First-principles data

orthorhombic ordered Ga₀.₇₅Al₀.₂₅P₀.₅Sb₀.₅ in Amm2 by PBEsol+D3 -> E_form -0.21 eV/atom
Li2TaNbSe6 in R3 by MACE-MPA-0 (machine-learned potential) (remark: without LO-TO splitting) -> top zone-centre optical mode 242 cm⁻¹
orthorhombic ordered W₀.₇₅Mo₀.₂₅S₂ in Imm2, -3% (010) biaxial strain by PBE+D3(BJ) (remark: doubtful) -> conduction-band effective mass 0.45 mₑ
cubic PbTiO₃ in Pm3̄m by PBE (remark: doubtful) -> conduction-band effective mass 0.70 mₑ
cubic CuZr in Pm3̄m by RPBE -> mean density of states in a window of roughly ±0.2 eV centred on E_F 1.446 states/eV per atom, Fermi velocity averaged over the Fermi surface 2.782 10⁵ m/s
orthorhombic Pb₂LaTaO₆ in Pmm2 by PBEsol -> mean atomic volume 17.1 Å3/atom
tetragonal HfSnO₄ in P4/mmm by HSE06@PBE -> calculated smallest direct gap 2.252 eV
cubic CsPbBr₃ in Pm3̄m, uniaxial strain ∥ [110]: +3% by PBEsol (remark: doubtful: the result may have an error that comes from the set-up or the analysis) -> conduction-band effective mass 0.20 mₑ
orthorhombic SnSi₂Ge₃ in C222 by PET-OMat-S (machine-learned potential) -> incompressibility 60 GPa
tetragonal In₃PSb₂ in I4̄m2 by PBE -> mean atomic volume 32.8 Å3/atom
hexagonal-diamond Ge in P6₃/mmc, under 1.5 GPa by AM05 (remark: without LO-TO splitting) -> top zone-centre optical mode 293 cm⁻¹ [lab value: Ge (4-layer polytype, P63/mmc) at ambient pressure: highest zone-centre phonon 299 cm⁻¹ (powder, Raman)]
trigonal Hf₄Nb in P3̄m1 by PET-OMat-S (machine-learned potential) -> lowest zone-center optical phonon frequency (negative if imaginary) -72.94 cm⁻¹
orthorhombic MnFe₂Pd₃ in Pmmm, in the unit cell of MnFe₂Ni₃ by r²SCAN -> magnetic moment per atom 1.66 μ_B/atom
RbO in F-43m by LDA -> mean density of states in a window of roughly ±0.2 eV centred on E_F 3.776 states/eV per atom, Fermi velocity averaged over the Fermi surface 0.906 10⁵ m/s, energy difference ΔE with respect to the P6̄2m phase 832.5 meV/atom
monoclinic NiAl₅ in C2/m, +4.5% equibiaxial strain in (001), other strain components zero by r²SCAN -> mean density of states in a window of roughly ±0.2 eV centred on E_F 0.391 states/eV per atom, mean in-plane stress σ_∥ (positive = tensile) 9.072 GPa
NiO, nanosheet, -1% in-plane biaxial strain by rigid-ion Morse (force field) -> ΔE vs. the undeformed cell 4.480 meV/atom, average in-plane stress (tensile positive) -1.843 N/m
trigonal WMo₂Te₆ in P3m1 by rev-vdW-DF2 -> density ρ 8.233 g/cm³, mean NN distance 2.733 Å, cell length a 3.541 Å, lattice parameter c 21.20 Å, mean distance between the tellurium site and the 3 closest atoms 2.734 Å
MnI₂, nanosheet, in the unit cell of CrI₂ by HSE06 -> magnetic moment per atom 1.67 μ_B/atom
hexagonal V₄C₃Si in P6₃/mmc by PBEsol -> lowest zone-center optical phonon frequency (negative if imaginary) 76.63 cm⁻¹
monoclinic ordered Ta₀.₅Nb₀.₅W in P2/m, uniaxial strain ∥ [010]: +3% by PBE -> mean atomic volume 17.1 Å3/atom
trigonal Al₃P₂As in P3m1, uniaxial strain ∥ [0001]: -3.6% by PBE -> cell length a 3.976 Å, lattice parameter c 9.319 Å, density ρ 2.835 g/cm³, mean NN distance 2.368 Å, shortest P nearest-neighbour distance 2.345 Å, maximum distance from P to its first-shell neighbors 2.399 Å
trigonal Fe₂AsBr in P3m1, under 4 GPa by r²SCAN -> magnetic moment per atom 0.07 μ_B/atom
CdHg4S5 in I-4m2 by Stillinger-Weber (force field) -> lowest zone-center optical phonon frequency (negative if imaginary) 45.21 cm⁻¹
Mn2Pd3Ag3 in I4mm by SevenNet-l3i5 (machine-learned potential) -> G_VRH 34.96 GPa, polycrystalline Young's modulus (Hill) 94.69 GPa, stiffness matrix element C11 134.8 GPa, stiffness matrix element C12 99.06 GPa, stiffness matrix element C13 91.89 GPa, stiffness matrix element C33 140.0 GPa